DFT results

orthorhombic Ca4Al3Si (Pmm2, no. 25), Zn dopant on a Si site, 1 in every 4 substituted / r²SCAN / lattice parameter along the a axis: 4.339 angstrom / lattice constant b: 4.397 angstrom / lattice parameter c: 11.45 angstrom / average distance from the dopant site to its 2 nearest neighbors: 2.595 angstrom / relative change in mean atomic volume: 0.627 %
rhombohedral Al6C3N2 (R-3m, no. 166), Fe dopant on an Al site (next to 3 C), 1 in every 24 substituted / r²SCAN (remark: doubtful: the k-mesh, or the interpolation on it, may be too coarse) / lattice parameter along the a axis: 3.253 angstrom / lattice parameter c: 40.20 angstrom / average distance from the dopant site to its 3 nearest neighbors: 1.926 angstrom / relative change in mean atomic volume: -0.339 %
LaIn, film, in (110) orientation,, thickness ≈ 14 Å / GGA-PBEsol / lattice parameter along the a axis: 3.891 angstrom / lattice constant b: 5.503 angstrom / average nearest-neighbor distance: 3.354 angstrom / out-of-plane distance between the outermost atoms: 11.27 angstrom
Sn3GeO8 (Immm) / r²SCAN / lattice parameter along the a axis: 6.254 angstrom / lattice constant b: 6.616 angstrom / lattice parameter c: 6.634 angstrom
orthorhombic Pb6S5Se (Pmmm, no. 47), P dopant on a S site (site 3 of 3), 1 in every 10 substituted / r²SCAN / lattice parameter along the a axis: 4.211 angstrom / lattice constant b: 5.998 angstrom / lattice parameter c: 12.75 angstrom / average distance from the dopant site to its 6 nearest neighbors: 2.922 angstrom / relative change in mean atomic volume: -1.032 %
tetragonal Cs2AlF5 (P4/mmm, no. 123), Si dopant on an Al site, 1 in every 4 substituted / r²SCAN / lattice parameter along the a axis: 6.707 angstrom / lattice parameter c: 3.863 angstrom / average distance from the dopant site to its 6 nearest neighbors: 1.703 angstrom / relative change in mean atomic volume: 4.242 %
cubic PtIn2 (Fm-3m, no. 225), Ga dopant on an In site, 1 in every 16 substituted / r²SCAN / lattice parameter along the a axis: 6.378 angstrom / average distance from the dopant site to its 4 nearest neighbors: 2.681 angstrom / relative change in mean atomic volume: -1.187 %
orthorhombic SrLaAgSe3 (Cmcm, no. 63) / r²SCAN / lattice parameter along the a axis: 4.295 angstrom / lattice constant b: 13.91 angstrom / lattice parameter c: 11.17 angstrom
rhombohedral Nb2V3Al (R-3m, no. 166) / r²SCAN / lattice parameter along the a axis: 4.909 angstrom / lattice parameter c: 13.13 angstrom / D_calc: 6.647 g/cm^3 / average nearest-neighbor distance: 2.624 angstrom / mean V–neighbor distance (6 nearest neighbors): 2.505 angstrom
GaAl5N3P3 (P3m1), Ge substituting for P (next to 4 Al), 1 in 12 / r²SCAN / lattice parameter along the a axis: 3.468 angstrom / lattice parameter c: 17.28 angstrom / average distance from the dopant site to its 4 nearest neighbors: 2.365 angstrom / relative change in mean atomic volume: 0.270 %
orthorhombic La2ScIr4Ga3 (C222, no. 21), Ru dopant on an Ir site (site 3 of 3), 1 in every 12 substituted / r²SCAN / lattice parameter along the a axis: 5.999 angstrom / lattice constant b: 6.006 angstrom / lattice parameter c: 10.83 angstrom / average distance from the dopant site to its 5 nearest neighbors: 2.595 angstrom / relative change in mean atomic volume: -0.147 %
Mg2B (P-3m1) / r²SCAN / lattice parameter along the a axis: 3.142 angstrom / lattice parameter c: 11.11 angstrom / D_calc: 2.078 g/cm^3 / average nearest-neighbor distance: 2.465 angstrom / minimum nearest-neighbour distance: 1.814 angstrom
diamond (C), substitutional Be, 1 in every 54 substituted / r²SCAN / lattice parameter along the a axis: 3.579 angstrom / average distance from the dopant site to its 4 nearest neighbors: 1.674 angstrom / relative change in mean atomic volume: 1.341 %
rhombohedral Ta2V3Mo (R-3m, no. 166), Zr dopant on a vanadium site, 1 in every 12 substituted / r²SCAN / lattice parameter along the a axis: 5.133 angstrom / lattice parameter c: 12.42 angstrom / average distance from the dopant site to its 6 nearest neighbors: 2.637 angstrom / relative change in mean atomic volume: 2.221 %
AlB2-type MgB2 (P6/mmm), Nb substituting for Mg, 1 in 8 / r²SCAN / lattice parameter along the a axis: 3.068 angstrom / lattice parameter c: 3.482 angstrom / average distance from the dopant site to its 12 nearest neighbors: 2.469 angstrom / relative change in mean atomic volume: -0.775 %
scrutinyite (PbO2), Gd dopant on a Pb site, 1 in every 8 substituted / GGA-PBEsol / lattice parameter along the a axis: 5.153 angstrom / lattice constant b: 5.863 angstrom / lattice parameter c: 5.486 angstrom / average distance from the dopant site to its 6 nearest neighbors: 2.273 angstrom / relative change in mean atomic volume: 0.622 %
tetragonal Hf2IrCo2 (P4/mbm, no. 127) / r²SCAN / lattice parameter along the a axis: 6.671 angstrom / lattice parameter c: 3.377 angstrom / D_calc: 14.74 g/cm^3 / average nearest-neighbor distance: 2.417 angstrom / minimum nearest-neighbour distance: 2.187 angstrom
monoclinic ZnSnPSb (Cc, no. 9), Si dopant on a P site, x_Si = 10% / r²SCAN / lattice parameter along the a axis: 8.468 angstrom / lattice constant b: 8.474 angstrom / lattice parameter c: 7.290 angstrom / average distance from the dopant site to its 4 nearest neighbors: 2.481 angstrom / relative change in mean atomic volume: 0.128 %
monoclinic Mg2Nb16C9 (Cm, no. 8), two widely spaced dopants / r²SCAN / lattice parameter along the a axis: 11.26 angstrom / lattice constant b: 9.418 angstrom / lattice parameter c: 7.411 angstrom / minimum Mg–Mg separation: 4.992 angstrom
monoclinic ordered In0.625Ga0.375N (Pm, no. 6) / HSE / lattice parameter along the a axis: 5.916 angstrom / lattice constant b: 3.393 angstrom / lattice parameter c: 11.02 angstrom
monoclinic Tl5F3Br2 (C2/m, no. 12), S dopant on a Br site, x_S = 25% / GGA-PBEsol / lattice parameter along the a axis: 13.76 angstrom / lattice constant b: 4.289 angstrom / lattice parameter c: 9.480 angstrom / average distance from the dopant site to its 7 nearest neighbors: 3.112 angstrom / relative change in mean atomic volume: -8.490 %
triclinic Ca2Rh2As (P-1, no. 2) / r²SCAN / lattice parameter along the a axis: 5.612 angstrom / lattice constant b: 5.613 angstrom / lattice parameter c: 7.586 angstrom
1T-TaS2 (P-3m1, no. 164), vanadium dopant on a Ta site, 1 in every 9 substituted / r2SCAN+D3(BJ) / lattice parameter along the a axis: 3.374 angstrom / lattice parameter c: 5.903 angstrom / average distance from the dopant site to its 6 nearest neighbors: 2.448 angstrom / relative change in mean atomic volume: 0.348 %
tiemannite (HgSe), Zr dopant on a Hg site, 1 in every 16 substituted / r²SCAN / lattice parameter along the a axis: 6.230 angstrom / average distance from the dopant site to its 4 nearest neighbors: 2.564 angstrom / relative change in mean atomic volume: 2.251 %
alpha-V2O5 / GGA-PBEsol / lattice parameter along the a axis: 3.537 angstrom / lattice constant b: 11.51 angstrom / lattice parameter c: 4.370 angstrom [expt.: a = 3.571, b = 11.544, c = 4.383 Å (diffraction, on the paper's own axes)]
monoclinic Sc8As3Se4 (C2/m, no. 12), Al dopant on an As site (site 2 of 2), 1 in every 6 substituted / r²SCAN / lattice parameter along the a axis: 10.85 angstrom / lattice constant b: 10.86 angstrom / lattice parameter c: 7.663 angstrom / average distance from the dopant site to its 6 nearest neighbors: 2.739 angstrom / relative change in mean atomic volume: 0.773 %
rhombohedral HfPd4Al3 (R-3m, no. 166), Nb dopant on a Hf site, 1 in every 4 substituted / r²SCAN / lattice parameter along the a axis: 4.399 angstrom / lattice parameter c: 21.79 angstrom / average distance from the dopant site to its 14 nearest neighbors: 2.899 angstrom / relative change in mean atomic volume: -0.486 %
tetragonal TiGaAl (I41/amd, no. 141) / r²SCAN / lattice parameter along the a axis: 3.941 angstrom / lattice parameter c: 24.07 angstrom
trigonal In2GaAs2Sb (P-3m1, no. 164), Ge dopant on a Ga site, 1 in every 4 substituted / r²SCAN / lattice parameter along the a axis: 3.967 angstrom / lattice parameter c: 10.28 angstrom / average distance from the dopant site to its 6 nearest neighbors: 2.740 angstrom / relative change in mean atomic volume: 0.222 %
Ta4W5 (I4/mmm), Nb substituting for W (next to 8 W), 1 in 15 / r²SCAN / lattice parameter along the a axis: 9.691 angstrom / lattice parameter c: 3.217 angstrom / average distance from the dopant site to its 8 nearest neighbors: 2.812 angstrom / relative change in mean atomic volume: 0.537 %
ZrNiAuAl (P-6m2), Li substituting for Ni, 1 in 8 / r²SCAN / lattice parameter along the a axis: 4.273 angstrom / lattice parameter c: 8.380 angstrom / average distance from the dopant site to its 11 nearest neighbors: 2.787 angstrom / relative change in mean atomic volume: 0.797 %
Ba2UZnO6 (Fm-3m) / HSE / lattice parameter along the a axis: 8.391 angstrom [expt.: a = 8.397 Å (experimental value quoted from Galasso)]